Calculated properties

[DFT-PBEsol] corundum V2O3 (R-3c): near-Fermi-level density of states (DOS, window half-width ≈ 0.2 eV) = 0.305 states/eV per atom, near-EF spin polarization = 22.88 %, maximum local spin moment = 0.863 μ_B; vs measured: ordered moment = 1.2 μB (for V)
[LDA (VWN)] hexagonal CaPdAs (No. 187): near-Fermi-level density of states (DOS, window half-width ≈ 0.2 eV) = 0.458 states/eV per atom, mean Fermi velocity ⟨vF⟩ = 6.109 10⁵ m/s
[HSE03] PdCu3 (I4/mmm): near-Fermi-level density of states (DOS, window half-width ≈ 0.2 eV) = 0.248 states/eV per atom, mean Fermi velocity ⟨vF⟩ = 10.45 10⁵ m/s
[DFT-HSE06] cubic ScPdSn (No. 216): near-Fermi-level density of states (DOS, window half-width ≈ 0.2 eV) = 0.705 states/eV per atom, mean Fermi velocity ⟨vF⟩ = 4.574 10⁵ m/s, G_VRH = 34.16 GPa, Hill-averaged Young's modulus = 92.22 GPa, single-crystal elastic constant C11 = 153.4 GPa, single-crystal elastic constant C12 = 76.91 GPa
[r²SCAN+rVV10] Ge3C (P3m1): near-Fermi-level density of states (DOS, window half-width ≈ 0.2 eV) = 0.147 states/eV per atom
[BEEF-vdW] cubic NbPt3 (No. 221), ε_biax = +1% in the (001) plane, all other strains zero: near-Fermi-level density of states (DOS, window half-width ≈ 0.2 eV) = 1.491 states/eV per atom, mean Fermi velocity ⟨vF⟩ = 2.179 10⁵ m/s, strain energy per atom = 4.833 meV/atom, mean in-plane stress σ∥ (positive = tensile) = 4.721 GPa
[DFT-r2SCAN] Zr3Ir2PdAl3 (P-62m): near-Fermi-level density of states (DOS, window half-width ≈ 0.2 eV) = 0.416 states/eV per atom
[DFT-r2SCAN] AuPd2Sn2Sb (R-3m) (remark: doubtful): near-Fermi-level density of states (DOS, window half-width ≈ 0.2 eV) = 0.411 states/eV per atom
[optB88-vdW] cubic YHfPdCu (No. 216): near-Fermi-level density of states (DOS, window half-width ≈ 0.2 eV) = 0.818 states/eV per atom, mean Fermi velocity ⟨vF⟩ = 3.442 10⁵ m/s
[DFT-r2SCAN] trigonal AuSnSb (No. 156), under 1.5 GPa: near-Fermi-level density of states (DOS, window half-width ≈ 0.2 eV) = 0.417 states/eV per atom, mean Fermi velocity ⟨vF⟩ = 11.72 10⁵ m/s
[LAK] MoRuAg (I4mm): near-Fermi-level density of states (DOS, window half-width ≈ 0.2 eV) = 0.797 states/eV per atom, mean Fermi velocity ⟨vF⟩ = 3.940 10⁵ m/s
[vdW-DF2] trigonal Ba2Au (No. 164), under +1.5% shear between [11-20] and [0001]: near-Fermi-level density of states (DOS, window half-width ≈ 0.2 eV) = 0.893 states/eV per atom, mean Fermi velocity ⟨vF⟩ = 4.050 10⁵ m/s, strain energy per atom = 0.184 meV/atom, shear stress σs = 0.072 GPa
[DFT-PBEsol] L12 Fe3Ge, -2% uniaxial strain parallel to [111]: near-Fermi-level density of states (DOS, window half-width ≈ 0.2 eV) = 0.787 states/eV per atom, mean Fermi velocity ⟨vF⟩ = 2.304 10⁵ m/s, near-EF spin polarization = -62.62 %, maximum local spin moment = 2.127 μ_B, strain energy per atom = 4.396 meV/atom, uniaxial stress σ (positive in tension) = -6.137 GPa; vs measured: unstrained Fe3Ge (Pm-3m): ordered moment = 2.2 μB (for Fe, magnetization and Mossbauer spectroscopy)
[DFT-r2SCAN] cubic SrLaInSn (No. 216): near-Fermi-level density of states (DOS, window half-width ≈ 0.2 eV) = 0.604 states/eV per atom, mean Fermi velocity ⟨vF⟩ = 6.090 10⁵ m/s, direction-averaged Drude plasma frequency = 4.581 eV, ⟨ρλ⟩ (orientational average) = 15.36 10⁻¹⁶ Ω m²
[DFT-HSE06] orthorhombic AgSn4 (No. 68) (remark: doubtful): near-Fermi-level density of states (DOS, window half-width ≈ 0.2 eV) = 0.401 states/eV per atom
[r²SCAN+D3(BJ)] La6LuScO2 (Fm-3m), -1% biaxial strain in the (001) plane: near-Fermi-level density of states (DOS, window half-width ≈ 0.2 eV) = 0.808 states/eV per atom, strain energy per atom = 1.800 meV/atom, mean in-plane stress σ∥ (positive = tensile) = -1.067 GPa